HSE06@PBE run on KO₃Cl in Pnma, +4.5% [001]/[100] shear strain (remark: doubtful: the step to a band edge, which was taken from another method's bands, may not hold here) finished: calculated minimum direct band gap = 7.395 eV; vs experimental value: unstrained KO3Cl (P21/m): band gap = 8.0 eV (reflection and photoemission yield spectra)
AM05 run on GaBO₂S in Ima2, +1.2% [010]/[001] shear strain finished: calculated minimum direct band gap = 2.203 eV
DFT-r2SCAN run on In₃GaP₄ in Cm finished: calculated minimum direct band gap = 1.159 eV; vs experimental value: In0.75Ga0.25P (P63mc): band gap = 1.6 eV (nanostructure, 10 K, photoluminescence assigned to band-to-band emission)
DFT-PBE run on Ba₂InTaO₆ in P4/mmm finished: calculated minimum direct band gap = 1.996 eV
DFT-PBEsol run on HfZr₃O₈ in P4̄m2, biaxially strained by -4.5% in the (001) plane finished: calculated minimum direct band gap = 4.387 eV
HSE06@PBE run on BiSbSe3 in Pnma, -3% uniaxial strain along [010], other dimensions held finished: calculated minimum direct band gap = 1.202 eV
HSE06@PBE run on BeGa₂O₄ in P2₁/m, biaxially strained by +2.4% in the (001) plane finished: calculated minimum direct band gap = 4.305 eV
HSE06@PBE run on InGaN₂ in P4̄m2, +5.4% [110]/[001] shear strain finished: calculated minimum direct band gap = 1.264 eV; vs experimental value: In0.5Ga0.5N (alloy, wurtzite, P63mc): band gap = 1.75 eV (film, 295 K, optical absorption)
PBE0 run on Cu₂O in Pn3̄m finished: calculated minimum direct band gap = 2.830 eV; vs experimental value: band gap = 2.1 eV (298 K)
HSE06@PBE run on HfZrO₄ in P4̄m2, uniaxial strain ε = -2% along [001] finished: calculated minimum direct band gap = 6.185 eV
HSE06@PBE run on InGaAlN₃ in P3m1, +2.25% (0001) biaxial strain, out-of-plane dimension fixed finished: calculated minimum direct band gap = 1.577 eV
GW (G₀W₀@PBE) run on HgSe in P3221 finished: calculated minimum direct band gap = 1.901 eV; vs experimental value: HgSe (F-43m): band gap = 0.0 eV (zero-gap material)
vdW-DF-C09 run on 1T-HfSe₂ in P3̄m1 finished: calculated minimum direct band gap = 1.293 eV; vs experimental value: smallest direct gap = 2.02 eV (1T, reflectivity)
DFT (LDA) run on Si₂CO₆ in C2, -1.5% (001) biaxial strain, out-of-plane dimension fixed finished: calculated minimum direct band gap = 6.608 eV
DFT-PBE run on MgZn₄S₅ in I4̄m2 finished: calculated minimum direct band gap = 2.207 eV
DFT-PBE run on In2S3 in R-3 finished: calculated minimum direct band gap = 0.469 eV; vs experimental value: In2S3 (β, I41/amd): smallest direct gap = 2.03 eV (300 K, optical)